1. KLiCrO4 [I-4, tetragonal], (100) surface plane, 11.0 Å thick film: r²SCAN electron affinity χ 2.9 eV
2. ReGe5N6O3 [P1, triclinic], pair arrangement: intermediate: r2SCAN+rVV10 net spin magnetisation per cell 2 Bohr magnetons, largest on-site spin moment 0.446 Bohr magnetons
3. BaMg2Zn2Ge2 [R-3m, rhombohedral], Sb_Ge defect, substituted fraction x = 1/8: r²SCAN a 4.535 Å, c lattice constant 26.28 Å, mean dopant–neighbour distance over the 7 closest atoms 2.968 Å, relative change in volume per atom 2.267 %
4. Cu2CrS4, neutral Cu vacancy in a sheet, 28-atom cell: N12-SX largest on-site spin moment 0.092 Bohr magnetons
5. chalcopyrite CdGeAs2, Pb_Ge defect, substituted fraction x = 1/8: SCAN (remark: doubtful: the k-points may have missed a band edge, or a crossing of bands) calculated electronic gap between occupied and empty levels 0.040 eV
6. Mg2RuH4 [Cmcm, orthorhombic]: HISS calculated widest band gap in the vicinity of the Fermi level 1.921 eV, calculated electronic gap between occupied and empty levels 1.921 eV
7. Zr5C4N [Immm, orthorhombic]: r²SCAN ΔH_f -1.3 eV/atom
8. InAl2N2As [Cm, monoclinic], C_N defect (site 1 of 4), substituted fraction x = 1/12: PBEsol substitutional energy 2.3 eV
9. Cu2InAlS2Se2 [C2, monoclinic], v_Al^0 defect, supercell of 32 atoms: r²SCAN avg. 1NN radial relaxation around the defect (+ outward, − inward) -0.021 Å, maximum change in position of a host atom 0.188 Å
10. CuPN2 [I-42d, tetragonal], Ni_Cu defect, substituted fraction x = 1/16: PBEsol net spin magnetisation per cell 1 Bohr magnetons, largest on-site spin moment 0.782 Bohr magnetons
11. Mo3Ir [Pm-3n, cubic]: r²SCAN a 4.967 Å; vs experimental value: a = 4.97 Å (experimental value quoted from ICSD 600761)
12. Y2Au2SiGe [Cm, monoclinic]: HSE06 calculated band-gap energy 0.0 eV
13. RbKAuAs [Ama2, orthorhombic]: vdW-DF3-opt1 (remark: doubtful) hole effective mass m_h* harmonically averaged over directions 1.621 m_e
14. Hf3NbS8 [P-3m1]: rev-vdW-DF2 D(E) averaged from about 0.4 eV below to about 0.4 eV above E_F 0.227 states/eV per atom
15. Ca6YSe8 [I4/mmm, tetragonal]: HSE06 D(E) averaged from about 0.4 eV below to about 0.4 eV above E_F 0.358 states/eV per atom
16. Pd3Au3Ag [P6_3/m, hexagonal], (0001) surface plane, 11.7 Å thick film: HSE06 calculated band-gap energy 0.0 eV
17. TiMo6CrN8 [P-1], neutral Mo vacancy (site 1 of 3), 32-atom cell: HSE06 D(E) averaged from about 0.4 eV below to about 0.4 eV above E_F 0.255 states/eV per atom, spin polarisation of the electronic states near the Fermi level -14.34 %, net spin magnetisation per cell 4.147 Bohr magnetons, largest on-site spin moment 2.413 Bohr magnetons
18. MgHfTiO5 [Cmc2_1, orthorhombic]: TASK strong optical absorption onset E_onset at 10 μm⁻¹ 4.636 eV, 589 nm reflectivity 10.69 %, refractive index at 589 nm 1.971, imaginary part of the refractive index at 589 nm 0.000, refractive index at 193 nm 1.971, imaginary part of the refractive index at 193 nm 0.466
19. HfIr2In [I4/mmm, tetragonal], (100) surface plane, 4.3 Å thick film: PBEsol (remark: doubtful) D(E) averaged from about 0.2 eV below to about 0.2 eV above E_F 0.787 states/eV per atom
20. Ca2AlF8 [C2/m, monoclinic]: LDA ΔH_f -3.6 eV/atom
21. Sr2NiZn2P3 [P6_3/mmc, hexagonal], Cu_Zn defect, substituted fraction x = 1/12: PBEsol D(E) averaged from about 0.4 eV below to about 0.4 eV above E_F 0.426 states/eV per atom
22. V5Al2C3 [R-3m, rhombohedral], Va_V^0 defect (site 3 of 3), 40-atom supercell, elemental reference states: r²SCAN formation enthalpy 3.4 eV
23. ScGa2N3 [Cmc2_1, orthorhombic], Hg_Ga defect (site 2 of 2), substituted fraction x = 1/8: r²SCAN a 3.317 Å, cell length b 17.45 Å, c lattice constant 5.275 Å, mean dopant–neighbour distance over the 4 closest atoms 2.216 Å, relative change in volume per atom 3.651 %
24. MgZr2Ti [P4/mmm]: EAM (force field) (remark: without LO-TO splitting) highest optical phonon frequency at Γ 289 cm⁻¹